Computed values

Within PW91, the (1 0 0) facet of TaMn [Cmmm] (11.1 Å thick film) (remark: doubtful) is found to have a net magnetization of 0.70 μB per atom.
A (001) thin film of iron (~9 Å thick, outermost Fe replaced by Co) was studied in LDA (VWN), where its net magnetization equals 2.19 μB per atom.
hcp cobalt was studied in PBE, where its net magnetization equals 1.61 μB per atom. Experimentally, it has a saturation moment per atom of 1.715 μB (single crystal, Magnetic balance from -183 degC up).
MgMnGe [P4/nmm] was studied in PBE, where its net magnetization equals 0.68 μB per atom.
The (1 0 0) facet of TaVO4 [Cmmm] (6.6 Å thick film) was studied in vdW-DF, where its net magnetization equals 0.30 μB per atom.
Within PBE, double perovskite Ba2CuWO6 (remark: doubtful) is found to have a net magnetization of 0.09 μB per atom.
Within revPBE, a (111) thin film of copper (~10 Å thick, outermost Cu replaced by Ni) is found to have a net magnetization of 0.18 μB per atom.
The (1 1 0) facet of TiCo [Pm-3m] (12.5 Å thick film) was studied in optB88-vdW, where its net magnetization equals 0.16 μB per atom.
KTiPBr [R3m] was studied in LDA, where its net magnetization equals 0.25 μB per atom.
Within PBEsol, FePdSn4 [I422] is found to have a net magnetization of 0.19 μB per atom.
Within PBEsol, the (10-10) facet of MnPdGe [P-62m] (16.2 Å thick film) is found to have a net magnetization of 1.15 μB per atom.
spinel FeCo2O4 was studied in PBEsol, where its net magnetization equals 0.57 μB per atom. As measured, FeCo2O4 (Fd-3m) has a saturation moment per atom of 0.14 μB (spinel, 0 K).